DFT results

With DFT-r2SCAN, we obtain for TiVMn (Cmcm) a calculated density of 5.91 g/cm^3, an energy relative to competing phases of 30 meV per atom, a cohesion energy of 4.31 eV atom⁻¹ and a total DOS at the Fermi energy of 0.59 per eV per atom.
Calculations on CuMnVO4 (Cmcm) with r2SCAN+rVV10 yield a V/N of 11.2 Å³/atom. Measurements on it find a volume of 11.67 Å³/atom (293 K, diffraction).
With DFT-PBE, we obtain for GdAl2Ge2 (P-3m1) a V/N of 21.4 Å³/atom.
Calculations on KPdRhF6 (R3) with DFT-r2SCAN yield a calculated density of 4.43 g/cm^3, an energy relative to competing phases of 40 meV per atom and a cohesion energy of 3.69 eV atom⁻¹.
Calculations on KLiMnO2 (C2/m) with DFT-r2SCAN yield a highest magnetic moment on any atom of 3.75 μ_B, a magnetization of 0.00 T and an E(lowest non-FM order) − E(FM) of -208 meV per magnetic atom.
Calculations on VO (Pmmn) with r2SCAN+U+rVV10 yield a highest magnetic moment on any atom of 2.15 μ_B, a magnetization of 0.00 T and an E(lowest non-FM order) − E(FM) of -347 meV per magnetic atom.
With r2SCANh, we obtain for La2WH6 (Fm-3m) a formation energy of -0.51 eV atom⁻¹.
With DFT-r2SCAN, we obtain for RbCrI3 (Pnma) a net magnetization of 0.80 Bohr magnetons per atom.
With r2SCAN+U fit to orders, mean field, we obtain for ZnNi2Co2O5 (R-3m) a molecular-field Néel point (fit to ordered spin states) of 369 K.
Calculations on Ba2Au15As2 (C2/m) (spin polarisation off) with DFT-r2SCAN yield a theoretical bandgap energy of 0.00 eV.
With DFT-HSE06, we obtain for RbAu3Se2 (P-3m1) a theoretical bandgap energy of 1.95 eV.
With r2SCANh, we obtain for CaMgSn2P4 (I-4) a net magnetization of 0.00 Bohr magnetons per atom.